{"formula": "WReSTe3", "sg": "P3m1", "xc": "rSCAN", "DOS within ~0.2 eV of E_F [states/eV per atom]": 0.416}
{"formula": "Cs4As3Cl3", "sg": "Cm", "xc": "GGA-PBEsol", "remark": "doubtful", "m_h* (harmonic average over directions) [mₑ]": 5.593}
{"formula": "AgDyO2", "sg": "I41/amd", "xc": "GGA-PBE", "D(E_F) [states/eV per atom]": 0.365, "spin polarization P close to the Fermi level [%]": -96.95, "maximum site-projected spin moment [Bohr magnetons]": 4.829}
{"formula": "HfTi2N3 (hafnium titanium nitride)", "sg": "C2/m", "xc": "GGA-PBEsol", "unit-cell edge length a [Å]": 13.30, "b-axis lattice constant [Å]": 3.058, "c lattice constant [Å]": 6.092, "mass density [g/cm³]": 8.702, "average nearest-neighbor distance ⟨d_NN⟩ [Å]": 2.111, "cell angle beta (conventional cell) [deg]": 103.0}
{"formula": "Ge2Sb2Te5", "sg": "Cm", "case": "under biaxial strain of +2% in the (001) plane", "xc": "GGA-PBE", "unit-cell edge length a [Å]": 13.94, "b-axis lattice constant [Å]": 6.240, "c lattice constant [Å]": 9.749, "mass density [g/cm³]": 5.693, "average nearest-neighbor distance ⟨d_NN⟩ [Å]": 2.848, "min. Sb–1NN distance [Å]": 2.890, "experiment": "unstrained Ge2Sb2Te5 (trigonal, P-3m1): density = 6.35 g/cm³ (single crystal, X-ray density)"}
{"formula": "wurtzite CdTe", "sg": "P63mc", "xc": "GW (G0W0 from PBE)", "calculated minimum direct energy gap [eV]": 1.528, "experiment": "CdTe (P63mc): band gap = 1.47 eV (film, UV-Vis absorption)"}
{"formula": "Sb4Se3Te3", "case": "sheet, +4.5% biaxial strain in its plane", "xc": "r²SCAN", "average nearest-neighbor distance ⟨d_NN⟩ [Å]": 2.813, "vertical height h between the lowest and highest atoms [Å]": 7.006, "min. Te–1NN distance [Å]": 2.864, "largest Te–ligand distance in the first coordination shell [Å]": 3.360}
{"formula": "TiReS3Se", "sg": "P3m1", "xc": "SevenNet-0 (machine-learned potential)", "remark": "doubtful: it includes the strain energy of another functional's geometry", "formation energy [eV/atom]": -0.70}
{"formula": "Fe", "sg": "I4/mmm", "case": "uniaxial strain ∥ [001]: +2.4%", "xc": "DFT-LDA", "remark": "doubtful", "E_strain [meV atom⁻¹]": 5.645, "uniaxial stress (tension positive) [GPa]": 7.942}
{"formula": "LiNbO3-type MgSiO3", "xc": "rSCAN", "volume per atom [A^3/atom]": 8.3, "experiment": "MgSiO3 (Pbca): volume = 10.42 Å³/atom (diffraction)"}
{"formula": "AlY6Li", "sg": "P-6m2", "xc": "PET-MAD-S 1.6 (machine-learned potential)", "C44 [GPa]": 10.25}
{"formula": "Ga3AsP2O12", "sg": "C2", "xc": "r²SCAN", "static k value": 5.7}
{"formula": "cuprite Cu2O", "xc": "r²SCAN", "bulk modulus B [GPa]": 130, "experiment": "bulk modulus = 111.96 GPa (298 K, adiabatic)"}
{"formula": "RuSe2 (ruthenium selenide)", "sg": "Pnnm", "case": "uniaxial strain ∥ [010]: -0.8%", "xc": "PBE+SOC", "calculated bandgap [eV]": 0.63, "experiment": "unstrained RuSe2 (Pa-3): band gap = 0.76 eV (single crystal, optical absorption)"}
{"formula": "RhCo4Ni intermetallic", "sg": "P3m1", "case": "6 GPa", "xc": "GGA-PBEsol", "magnetization M [μB per atom]": 1.25}
{"formula": "Pb2ZrTiO6 (lead zirconium titanium oxide)", "sg": "P4mm", "xc": "HSE", "calculated minimum direct energy gap [eV]": 3.954}
{"formula": "PtIr3Si4 (platinum iridium silicide)", "sg": "P4mm", "xc": "GGA-PBEsol", "DOS within ~0.2 eV of E_F [states/eV per atom]": 0.546}
{"formula": "Cr4S3Se3", "sg": "R3", "xc": "HSE", "magnetization M [μB per atom]": 0.00}
{"formula": "In3Ga2AlP6", "sg": "Cm", "xc": "r²SCAN", "formation energy [eV/atom]": -0.46}
{"formula": "GeSiO4", "sg": "Cmmm", "case": "uniaxial strain ∥ [001]: +2%", "xc": "rigid-ion Morse (force field)", "frequency of the lowest Γ-point optical mode (negative values denote imaginary frequencies) [cm⁻¹]": 117.4}
{"formula": "Ge3HfTi2O9", "sg": "P4mm", "xc": "r²SCAN", "CBM effective mass [mₑ]": 0.42}
{"formula": "CdZnGeO4", "sg": "Imma", "xc": "GGA-PBEsol", "remark": "doubtful", "m_h* (harmonic average over directions) [mₑ]": 1.409}
{"formula": "InAl2P3", "sg": "Cmc21", "case": "-0.75% biaxial strain in the (001) plane", "xc": "HSE06@PBE", "calculated bandgap [eV]": 2.55}
{"formula": "Ir3Pb2Se2 (iridium lead selenide)", "sg": "R-3m", "xc": "MACE-MPA-0 (machine-learned potential)", "remark": "doubtful: it relaxed to a cell whose proportions differ from the given one's by over 8%; without LO-TO splitting", "ω_max(Γ) [cm⁻¹]": 183}
{"formula": "CsRbBi2F8 (cesium rubidium bismuth fluoride)", "sg": "P2/m", "xc": "GGA-PBEsol", "min. F–1NN distance [Å]": 2.231, "largest F–ligand distance in the first coordination shell [Å]": 2.586}
{"formula": "TlSbVO4", "sg": "P4322", "xc": "PBE+U", "maximum site-projected spin moment [Bohr magnetons]": 0.000}
{"formula": "wurtzite GaAs", "xc": "GGA-PBEsol", "volume per atom [A^3/atom]": 23.0, "experiment": "GaAs (F-43m): volume = 22.59 Å³/atom (diffraction)"}
{"formula": "K5CuSe3 (potassium copper selenide)", "sg": "P-62m", "case": "under biaxial strain of -1.5% in the (0001) plane", "xc": "GGA-PBE", "calculated minimum direct energy gap [eV]": 0.702}
{"formula": "LuNbO4", "sg": "P-4m2", "xc": "GGA-PBEsol", "remark": "without LO-TO splitting", "ω_max(Γ) [cm⁻¹]": 656}
{"formula": "CuZn3O4 (copper zinc oxide)", "sg": "C2/m", "xc": "DFT-LDA", "mean distance between the copper site and the 6 closest atoms [Å]": 2.139}
{"formula": "Fe3Si", "sg": "Pm-3m", "xc": "GGA-PBEsol", "mass density [g/cm³]": 7.420, "average nearest-neighbor distance ⟨d_NN⟩ [Å]": 2.492, "unit-cell edge length a [Å]": 3.524, "mean distance between the iron site and the 12 closest atoms [Å]": 2.492, "experiment": "Fe3Si (D0_3, Fm-3m): density = 7.182 g/cm³ (X-ray)"}
{"formula": "GaAlN2 (gallium aluminum nitride)", "sg": "R3m", "xc": "PET-OMat-S (machine-learned potential)", "bulk modulus B [GPa]": 180}